Calculated properties

Nb2Cr (space group I4/mcm) by HISS (remark: without LO-TO splitting) => top optical phonon 228 cm-1
IrNiP₂Y (space group I-4m2, No. 119) by MACE-MPA-0 (machine-learned potential) (remark: without LO-TO splitting) => top optical phonon 340 cm-1
SnGeSeTe (space group P21/m), +1% uniaxial strain along [010] by r²SCAN+rVV10 (remark: without LO-TO splitting) => top optical phonon 204 cm-1
C₂Nb₄SSeTe₂ (space group Cm, No. 8), (100)-plane biaxial strain: +1.5% by rVV10 (remark: without LO-TO splitting) => top optical phonon 539 cm-1
Ga₂SSe₂ (space group Imm2, No. 44) by PET-OMat-S (machine-learned potential) (remark: without LO-TO splitting) => top optical phonon 366 cm-1
niobium disulphide (NbS₂) (space group P6₃/mmc, No. 194) by HSE06+D3(BJ) (remark: without LO-TO splitting) => top optical phonon 448 cm-1; vs measured: NbS2 (3-layer polytype, R3m): highest zone-centre phonon = 450 cm⁻¹ (Raman spectroscopy)
InGaS2 (space group P21/m), +1.6% biaxial strain in the (010) plane by r²SCAN (remark: without LO-TO splitting) => top optical phonon 424 cm-1
MoPtRhTa (space group Pmmm, No. 47) by GGA-PBEsol (remark: without LO-TO splitting) => top optical phonon 220 cm-1